* NbWS₂Se₂ [P6̄m2, #187], uniaxially strained by +3% along [0001]: GFN1-xTB (tight binding) density of states within about 0.2 eV of the Fermi level 0.839 states/eV per atom, energy relative to the unstrained cell 3.572 meV/atom, uniaxial stress, positive in tension 1.961 GPa
* LiSi₂N₃ [Cmc2₁, #36]: LDA hole mass (harmonic mean over directions) 2.529 m_e
* K2NiF4-type Sr₂CrO₄: vdW-DF (remark: not the ground state; doubtful) density of states within about 0.4 eV of the Fermi level 0.501 states/eV per atom
* scandium aluminate [I4/mcm, #140], pressurized to 16 GPa: PBEsol volume 8.7 Å³ per atom; vs measured: ScAlO3 (Pnma) at ambient pressure: volume = 9.30 Å³/atom (diffraction)
* cupric oxide [Cmcm, #63], pressurized to 1 GPa: LDA volume 10.0 Å³ per atom; vs measured: CuO (C2/c) at ambient pressure: volume = 10.13 Å³/atom (diffraction)
* monoclinic nickel diphosphide [C2/c, #15], biaxially strained by +0.8% in the (100) plane: HSEsol (remark: doubtful: the k-points may have missed a band edge, or a crossing of bands) theoretical smallest direct gap 1.412 eV; vs measured: unstrained NiP2 (monoclinic, C2/c): band gap = 0.5 eV (polycrystal, thermal gap, extrapolated to 0 K, resistivity versus temperature)
* CdZn₃S₃Se [R3m, #160], biaxially strained by +2% in the (0001) plane: PBEsol lattice constant a 8.012 Å, lattice constant c 9.434 Å, density 4.594 g/cm³, mean distance to the nearest neighbour 2.389 Å, shortest distance from Cd to its first shell of neighbours 2.529 Å, longest distance from Cd to its first shell of neighbours 2.582 Å
* yttrium tantalate [P4̄m2, #115]: r²SCAN (remark: without LO-TO splitting) highest zone-center phonon 675 cm⁻¹; vs measured: YTaO4 (C2/c): highest zone-centre phonon = 825 cm⁻¹ (powder, Raman at room temperature)
* SiSn [Pmma, #51], biaxially strained by +0.75% in the (001) plane: r²SCAN (remark: doubtful) density of states within about 0.2 eV of the Fermi level 0.034 states/eV per atom
* Bi₂InGaO₆ (bismuth indium gallium oxide) [P6̄m2, #187]: PBE electron effective mass 0.40 electron masses
* Ca3NbO4 [Pm-3m]: PET-OMat-S (machine-learned potential) bulk modulus 104 GPa
* ScInAlN₃ (scandium indium aluminum nitride) [P3m1, #156]: PET-OMAD-S (machine-learned potential) formation energy -1.01 eV per atom
* Ta₃WC₄ (tantalum tungsten carbide) [C2/m, #12], ordering with C2/m symmetry, 46% of pairs unlike: PW91 (remark: doubtful: it includes the strain energy of another functional's geometry) energy relative to the C2/m order with 42% unlike pairs -2.306 meV/atom
* cobalt dioxide, sheet, uniaxially strained in-plane by +3.2%, normal to a shortest lattice vector: r²SCAN electron affinity 7.92 eV
* Ba2BiNbO6 [I4/m]: PBE theoretical band gap 2.19 eV; vs measured: Ba2BiNbO6 (double perovskite, R-3): band gap = 2.8 eV (film, 300 K, UV-vis-NIR absorption)
* MoTiC₂ (molybdenum titanium carbide) [P6̄m2, #187]: PBEsol (remark: without LO-TO splitting) highest zone-center phonon 710 cm⁻¹
* Ga2InP3 [P3m1], -1.5% biaxial strain in the (0001) plane: r²SCAN hole mass (harmonic mean over directions) 0.251 m_e
* Cu2SiO4 [I41/amd]: PBEsol formation energy -1.45 eV per atom
* hafnium germanate [P4̄2₁m, #113]: r²SCAN electron effective mass 0.47 electron masses
* TlIn₂P₃ (thallium indium phosphide) [P3m1, #156], uniaxially strained by +1.5% along [11̄00]: r²SCAN theoretical band gap 0.22 eV
* MoS2, sheet, +0.8% biaxial strain in its plane: GFN1-xTB (tight binding) (remark: without LO-TO splitting) highest zone-center phonon 405 cm⁻¹
* TiReS₃Se [P3m1, #156], pressurized to 1.5 GPa: PBE+D3(BJ) change in volume -2.848 %
* barium monosilicide [Cmcm, #63], pressurized to 1 GPa: PBE longest distance from Ba to its first shell of neighbours 4.170 Å, change in volume -2.839 %
* YIn₃N₄ (yttrium indium nitride) [R3̄m, #166]: MACE-MPA-0 (machine-learned potential) lowest optical phonon at the zone centre (negative if imaginary) 73.59 cm⁻¹